Calculated properties

compound & space group & system & functional & result & experimental value \\
\hline
1T-tin(IV) selenide & - & under uniaxial strain of +1.5% in the [1$\bar{1}$00] direction & DFT-LDA & atomic volume 25.1 Å³ per atom & unstrained SnSe2 (P-3m1): volume = 25.74 Å³/atom (diffraction) \\
RbTlSe & R3m & - & DFT (PBEsol) & θ$_{D}$ from elastic constants 113.2 K & - \\
monoclinic La$_{6}$N$_{4}$SO & C2/m & - & MACE-MPA-0 (machine-learned potential) & atomic volume 19.4 Å³ per atom & - \\
rhombohedral CaLa$_{2}$TiO$_{6}$ & R3 & lattice parameters set to CaLa$_{2}$HfO$_{6}$ values & r2SCAN meta-GGA & softest optical mode frequency at q = 0 (negative if unstable) 99.79 cm-1; mean high-frequency relative permittivity 4.501; mean long-wavelength refractive index 2.122; n$_{e}$ − n$_{o}$ -0.065 & - \\
anatase TiO2 & I41/amd & -0.75% uniaxial strain along [100] & Buckingham (force field) & atomic volume 11.3 Å³ per atom & unstrained TiO2 (I41/amd): volume = 11.35 Å³/atom (298 K, diffraction) \\
trigonal MgSc$_{2}$GeO$_{6}$ & P$\bar{3}$m1 & ε$_{biax}$ = +0.8% in the (0001) plane & DFT (PBEsol) & atomic volume 11.8 Å³ per atom & - \\
orthorhombic carborundum & Cmmm & - & PET-MAD-S 1.6+D3(BJ) (machine-learned potential) & atomic volume 14.3 Å³ per atom & SiC (27-layer polytype, R3m): volume = 10.34 Å³/atom (diffraction) \\
cubic MoGe & Pm$\bar{3}$m & - & DFT-LDA & atomic volume 14.4 Å³ per atom & - \\